Computed values

compound; symmetry; system; experimental value; functional; result
Cu5Mn2Nb8; P4_2/mnm, No. 136; -; -; PBE; "lattice parameter a 9.562 Å; c 5.148 Å"
ZrHf3O8; Pmm2, No. 25; under biaxial strain of +1.6% in the (001) plane; -; PBE; "lattice parameter a 3.655 Å; b 7.308 Å; c 5.210 Å; density 9.003 g/cm3; mean nearest-neighbour (NN) spacing 2.081 Å; minimum distance from Zr to its nearest neighbors 2.092 Å"
D022-Ga3Ti; -; -; a = 3.789, c = 8.734 Å (D022); PBEsol; "lattice parameter a 3.743 Å; c 8.671 Å; density 7.026 g/cm3; mean nearest-neighbour (NN) spacing 2.647 Å; minimum distance from Ga to its nearest neighbors 2.647 Å; longest Ga bond length in the first coordination shell 2.864 Å"
SbVSe4; -; free-standing 2D crystal, uniaxially strained in-plane by -0.8%, normal to a shortest lattice vector; -; PBEsol; "lattice parameter a 3.552 Å; b 6.574 Å; mean nearest-neighbour (NN) spacing 2.515 Å; separation of the outermost nuclei along the surface normal 3.084 Å; minimum distance from Sb to its nearest neighbors 2.711 Å; longest Sb bond length in the first coordination shell 2.727 Å"
TaMoS3Se; P3m1; +2% biaxial strain in the (0001) plane; -; PBE+D3(BJ); "lattice parameter a 3.324 Å; c 12.06 Å; density 6.503 g/cm3; mean nearest-neighbour (NN) spacing 2.470 Å; minimum distance from Ta to its nearest neighbors 2.472 Å; longest Ta bond length in the first coordination shell 2.475 Å"
FeCoB2; Pmc21; -1.2% biaxial strain in the (001) plane; -; PBEsol; "lattice parameter a 2.969 Å; b 3.862 Å; c 5.267 Å; density 7.499 g/cm3; mean nearest-neighbour (NN) spacing 1.934 Å; minimum distance from Fe to its nearest neighbors 2.061 Å"
Ag2S; Cmcm, No. 63; -; Ag2S (acanthite, P21/c): density = 7.2 g/cm³; PBEsol; "lattice parameter a 4.665 Å; b 6.921 Å; c 7.179 Å; density 7.101 g/cm3; mean nearest-neighbour (NN) spacing 2.422 Å; minimum distance from S to its nearest neighbors 2.396 Å"
GeSi7; P-43m, No. 215; -; -; PBE; "lattice parameter a 5.499 Å; density 2.688 g/cm3; mean nearest-neighbour (NN) spacing 2.377 Å"
wurtzite GaP; P63mc; -1.2% uniaxial strain along [11-20]; "GaP (P63mc): a = 3.842, c = 6.335 Å (nanostructure, synchrotron X-ray diffraction); unstrained GaP (zincblende, F-43m): density = 4.13 g/cm³ (300 K)"; PBE; "lattice parameter a 3.880 Å; c 6.404 Å; density 4.036 g/cm3; mean nearest-neighbour (NN) spacing 2.372 Å; minimum distance from P to its nearest neighbors 2.372 Å; longest P bond length in the first coordination shell 2.391 Å"
Zn2CdMgO4; Pm, No. 6; under biaxial strain of +1.6% in the (001) plane; -; PBE; "lattice parameter a 5.514 Å; b 3.416 Å; c 5.780 Å; density 5.056 g/cm3; mean nearest-neighbour (NN) spacing 2.030 Å; minimum distance from Zn to its nearest neighbors 1.978 Å"
YSc2InN4; I4/mmm; -; -; r²SCAN; "lattice parameter a 4.673 Å; c 9.267 Å; density 5.737 g/cm3; mean nearest-neighbour (NN) spacing 2.314 Å; minimum distance from In to its nearest neighbors 2.307 Å; longest In bond length in the first coordination shell 2.337 Å"
LiHNb2O6; R3; -; -; PBE; "lattice parameter a 4.900 Å; c 14.40 Å; density 4.822 g/cm3; mean nearest-neighbour (NN) spacing 1.748 Å"
TaVMoO8; P1; -; -; r²SCAN; "lattice parameter a 3.735 Å; b 3.957 Å; c 10.11 Å; density 5.157 g/cm3; mean nearest-neighbour (NN) spacing 1.779 Å"
Sn2LaNaO6; Pmm2, No. 25; -; -; LDA; "lattice parameter a 3.997 Å; b 8.091 Å; c 3.997 Å; density 6.363 g/cm3; mean nearest-neighbour (NN) spacing 2.117 Å"
Co4MoTi; F-43m, No. 216; -; -; PBEsol; "lattice parameter a 6.550 Å; density 8.973 g/cm3; mean nearest-neighbour (NN) spacing 2.443 Å; minimum distance from Co to its nearest neighbors 2.307 Å; longest Co bond length in the first coordination shell 2.324 Å"
TiZrSe3Te; -; free-standing 2D crystal; -; PBEsol; "lattice parameter a 3.615 Å; b 6.349 Å; mean nearest-neighbour (NN) spacing 2.606 Å; separation of the outermost nuclei along the surface normal 3.476 Å"
NbAlO4; P2_1, No. 4; -; -; PBEsol; "lattice parameter a 4.890 Å; b 4.722 Å; c 5.119 Å; density 5.208 g/cm3; mean nearest-neighbour (NN) spacing 1.902 Å; conventional-cell β 97.28 degrees"
TiVO3; Pm-3m, No. 221; at a pressure of 4 GPa; -; PBEsol; "lattice parameter a 3.769 Å; density 4.553 g/cm3; mean nearest-neighbour (NN) spacing 2.041 Å; V-site bond length averaged over the 12 nearest neighbours 2.665 Å"
Cu7InO4; C2/m, No. 12; under biaxial strain of -2% in the (001) plane; -; r²SCAN; "lattice parameter a 6.228 Å; b 5.849 Å; c 9.398 Å; density 6.147 g/cm3; mean nearest-neighbour (NN) spacing 1.884 Å; minimum distance from Cu to its nearest neighbors 1.819 Å"
FeCoNi; Amm2; -; -; PBEsol; "lattice parameter a 4.044 Å; b 2.451 Å; c 12.88 Å; density 9.028 g/cm3; mean nearest-neighbour (NN) spacing 2.450 Å; minimum distance from Ni to its nearest neighbors 2.447 Å"
FeGe2; Fmmm; -; FeGe2 (tetragonal, I4/mcm): density = 7.7 g/cm³; PBEsol; "lattice parameter a 4.883 Å; b 8.232 Å; c 8.247 Å; density 8.059 g/cm3; mean nearest-neighbour (NN) spacing 2.491 Å"
TiNbBa2O6; P4/mmm, No. 123; -; -; PBEsol; "lattice parameter a 4.038 Å; c 8.066 Å; density 6.458 g/cm3; mean nearest-neighbour (NN) spacing 2.174 Å; minimum distance from Ti to its nearest neighbors 2.017 Å; longest Ti bond length in the first coordination shell 2.019 Å"
TiSr2N2Br2; I4/mmm, No. 139; +0.8% [001] uniaxial strain; -; PBEsol; "lattice parameter a 4.106 Å; c 16.35 Å; density 4.952 g/cm3; mean nearest-neighbour (NN) spacing 2.431 Å; minimum distance from N to its nearest neighbors 2.053 Å; longest N bond length in the first coordination shell 2.053 Å"
Pd2TeSe3; P2_1, No. 4; -0.5% [001] uniaxial strain; -; PBEsol; "lattice parameter a 6.268 Å; b 6.262 Å; c 6.234 Å; density 7.837 g/cm3; mean nearest-neighbour (NN) spacing 2.566 Å; minimum distance from Se to its nearest neighbors 2.539 Å"